Calculated properties

[r²SCANh] orthorhombic Re2P (No. 62): volume per atom = 13.5 Å³ per atom [measured: volume 13.62 Å³/atom (diffraction)]
[BEEF-vdW] hexagonal Co2Al5 (No. 194): volume per atom = 13.8 Å³ per atom [measured: volume 13.67 Å³/atom (diffraction)]
[PBEsol] rock-salt BaTe (Fm-3m): volume per atom = 41.8 Å³ per atom [measured: volume 42.62 Å³/atom (diffraction)]
[rVV10] tetragonal LiOH (No. 129): volume per atom = 8.8 Å³ per atom [measured: volume 9.08 Å³/atom (diffraction)]
[r2SCAN] rock-salt ScN (No. 225): volume per atom = 11.4 Å³ per atom [measured: volume 11.46 Å³/atom (diffraction)]
[HSE06+D3] orthorhombic Sr2Nb2O7 (No. 36): volume per atom = 13.4 Å³ per atom [measured: volume 13.58 Å³/atom (diffraction)]
[vdW-DF3-opt2] stannite-type Cu2CdSnSe4: volume per atom = 24.8 Å³ per atom [measured: volume 24.26 Å³/atom (diffraction)]
[r²SCAN+D3] B19 TiPt: volume per atom = 15.2 Å³ per atom [measured: TiPt (Pm-3m): volume 16.26 Å³/atom (diffraction)]
[LAK] orthorhombic LiNiPO4 (No. 62): volume per atom = 10.0 Å³ per atom [measured: volume 9.81 Å³/atom (diffraction)]
[HSEsol] tetragonal BaO2 (No. 139): volume per atom = 15.9 Å³ per atom [measured: volume 16.52 Å³/atom (diffraction)]
[r²SCAN+D4] orthorhombic BaCoF4 (No. 36): volume per atom = 14.7 Å³ per atom [measured: volume 15.02 Å³/atom (diffraction)]
[r2SCAN] C14 ZrAl2 (P63/mmc): volume per atom = 17.6 Å³ per atom